First-principles data

| Compound | Space group | measured | Theory | Result |
|---|---|---|---|---|
| Tl3Pb2BiSe6 | No. 12 | - | r2SCAN+rVV10 | first-neighbor distance r(Bi–Se) 2.95 Å; first-neighbor distance r(Pb–Se) 3.02 Å; first-neighbor distance r(Tl–Se) 3.08 Å |
| RbK5Te3 | No. 15 | - | r2SCAN+rVV10 | 5p orbital population per Te atom (occupied states) 5.4; VBM-referenced center of mass of the occupied Te 5p partial DOS -0.25 eV |
| Ba3RhO6 | No. 12 | - | hybrid DFT (HSE06) | computed band gap 1.3 eV |
| Ti2Ni2Zn3 | R-3m | - | DFT (r2SCAN) | average QTAIM charge of Ti 1.35 e; average QTAIM charge of Ni -1.09 e; average QTAIM charge of Zn -0.17 e |
| RbLiIrCl6 | No. 149 | - | r2SCAN+rVV10 | heat of formation -1.4 eV atom⁻¹ |
| Tl3NbS4 | No. 217 | - | r2SCAN shifted to the HSE06 gap + spin-orbit coupling | photon energy at which the direct absorption coefficient reaches 10 μm⁻¹ 3.19 eV; direct absorption coefficient at 589 nm 0.00 per μm; maximum theoretical PV efficiency for a 0.5-micrometer-thick absorber (direct absorption only) 4.0 % |
| NaYbGeO4 | No. 62 | - | DFT (r2SCAN) | me* 36.00 m_e |
| SrYAuTe3 | No. 62 | - | r2SCAN+rVV10 | density of states effective mass for electrons 1.2 m_e; conduction band effective density of states Nc at 300 K 3.4e+19 per cm³; ΔE to next CB 0.00 eV; effective mass of a hole (m*h) 0.47 m_e; m*_DOS,h 0.65 m_e; effective density of states for holes at T = 300 K 1.3e+19 per cm³ |
| Sc4MgPdZn2 | No. 166 | - | DFT (r2SCAN) | avg. Bader vol. (Sc) 12.9 Å3; avg. Bader vol. (Mg) 9.3 Å3; avg. Bader vol. (Pd) 29.6 Å3; avg. Bader vol. (Zn) 31.9 Å3 |
| Sr2PdPt3Sn4 | No. 115 | - | DFT (r2SCAN) | ε1 at 633 nm -10; ε″(633 nm) 12 |
| SrCrF6 | C2/m | - | r2SCAN+U | average spin moment ms per Cr site including the moments it induces 2 Bohr magnetons |
| HfTe5 | Cm | HfTe5 (Cmcm): band gap = 0.01 eV (single crystal, 4.2 K, magneto-infrared Landau level spectroscopy) | DFT (r2SCAN) | r2SCAN-calculated gap in the absence of spin-orbit effects 0.38 eV |